First-principles data

Be3NF3 in Pm-3m, no. 221; DFT (PBEsol); cell volume per atom: 6.9 Å^3/atom
4H-SiC, -2.4% isotropic strain within the (0001) plane; EDIP (force field); cell volume per atom: 10.0 Å^3/atom [measured: unstrained SiC (R3m): volume = 10.35 Å³/atom (diffraction)]
Ga2AlBP4 in Pm, -3% biaxial strain in the (001) plane; GFN1-xTB (tight binding); cell volume per atom: 18.7 Å^3/atom
GeSi5 in Pm, no. 6; GFN1-xTB (tight binding); cell volume per atom: 22.4 Å^3/atom
Sc3GaO6 in R3, +3% biaxial strain in the (11-20) plane; DFT (PBEsol); cell volume per atom: 11.5 Å^3/atom
GeSi2O6 in C222, no. 21, +0.8% [001] uniaxial strain; rigid-ion Morse (force field); cell volume per atom: 14.9 Å^3/atom
CaCu5-type LaCo5, at a pressure of 9 GPa; MACE-MPA-0 (machine-learned potential); cell volume per atom: 13.7 Å^3/atom [measured: LaCo5 (P6/mmm) at ambient pressure: volume = 14.96 Å³/atom (diffraction)]
Au4Cu5Sn3 in P3m1, no. 156; DFT (PBEsol); cell volume per atom: 16.3 Å^3/atom